Computed values

* La2Zn17 (No. 166): r2SCAN volume 16.3 Å³/atom [measured: volume = 16.89 Å³/atom (diffraction)]
* Tl3ReO5 (R-3): r2SCAN volume 25.7 Å³/atom
* NaGd2AsS2 (No. 164): PBE magnetic moment 0.00 μB/atom
* CsCuMgTe2 (No. 119): PBE magnetic moment 0.00 μB/atom
* YThAsTe2 (No. 160): HSE06 theoretical least direct gap 1.50 eV
* LiPd2AlO6 (No. 12): r2SCAN+rVV10 bulk modulus 82 GPa
* CdAl2S4 (I-42m): HSEsol volume 21.9 Å³/atom [measured: CdAl2S4 (I-4): volume = 22.82 Å³/atom (diffraction)]
* Mg2CdF6 (No. 148): r2SCAN+rVV10 theoretical gap's slope with the logarithm of the volume 0.41 eV, gap's slope with pressure -14.6 meV per GPa, theoretical least direct gap's slope with the logarithm of the volume 0.07 eV